Computed values

| Crystal | Symmetry | Case | measured | Functional | Remark | Result |
|---|---|---|---|---|---|---|
| monoclinic YScGa4N6 | Cm, no. 8 | - | - | GW (G0W0 from PBE) | - | calculated band gap 3.68 eV |
| cubic Cu2O | Pn-3m, no. 224 | +4.5% shear strain between [001] and [110] | unstrained Cu2O (Pn-3m): band gap 2.2 eV (direct) | DFT-LDA | - | calculated smallest direct gap 0.429 eV |
| orthorhombic Mo2RhPt | Pmm2, no. 25 | -1.6% biaxial strain in the (100) plane | - | DFT (PBEsol) | - | volume 14.5 Å³/atom |
| monoclinic NiP2 | C2/c, no. 15 | - | band gap 0.5 eV (monoclinic, polycrystal, thermal gap extrapolated to 0 K, resistivity vs temperature) | HSEsol | - | calculated band gap 1.02 eV |
| tetragonal ordered Mo0.5W0.5O3 | P4/mmm, no. 123 | +1.5% biaxial strain in the (001) plane | - | DFT (PBE) | without LO-TO splitting | highest zone-center phonon 895 cm-1 |
| Cs2ZrF4Br2 | P4/mmm | +2% uniaxial strain along [001], other dimensions held | - | DFT (PBEsol) | - | energy relative to the unstrained cell 0.568 meV/atom; uniaxial stress, positive in tension 0.308 GPa |
| monoclinic HfWO4 | Pc, no. 7 | - | - | DFT (PBEsol) | - | lattice constant a 5.004 Å; lattice constant b 5.011 Å; lattice constant c 5.284 Å; density 10.94 g/cm³; mean distance to the nearest neighbour 2.039 Å; β of the conventional cell 102.5 ° |
| monoclinic Y3Ga2Al3N8 | Pm, no. 6 | on the lattice of In3Ga2Al3N8 | - | SCAN | doubtful: the cell isn't fully relaxed | hole mass (harmonic mean over directions) 2.969 m_e |
| CdHg5S6 | Pm | -0.75% biaxial strain in the (001) plane | - | Stillinger-Weber (force field) | - | volume 24.9 Å³/atom |
| trigonal HfMoTiO6 | P3m1, no. 156 | - | - | DFT (PBEsol) | - | largest spin moment on one atom 1.583 μB |
| tetragonal PbSnTe2 | P4/mmm, no. 123 | +1.6% uniaxial strain along [001] | - | WC | - | volume 32.6 Å³/atom |
| CsCl-type CsBr | Pm-3m, no. 221 | - | band gap 7.3 eV | GW (G0W0 from PBE) | - | calculated band gap 6.67 eV |
| InSe | - | atomically thin sheet | - | HSE06 hybrid DFT | - | electron affinity 4.23 eV |
| tetragonal ordered Sn0.5Si0.5C | P-4m2, no. 115 | -1.5% biaxial strain in the (110) plane | - | DFT (PBEsol) | - | lattice constant a 3.300 Å; lattice constant c 4.648 Å; density 5.605 g/cm³; mean distance to the nearest neighbour 1.970 Å; shortest distance from Si to its first shell of neighbours 1.917 Å; longest distance from Si to its first shell of neighbours 1.917 Å |
| Cd4MnS5 | R3m | -2% biaxial strain in the (0001) plane | - | LDA+U | - | calculated band gap 0.61 eV |
| tetragonal Ti2NbW3Al10 | P4mm, no. 99 | +3% biaxial strain in the (110) plane, other dimensions held | - | DFT (PBE) | - | density of states within about 0.4 eV of the Fermi level 0.518 states/eV per atom |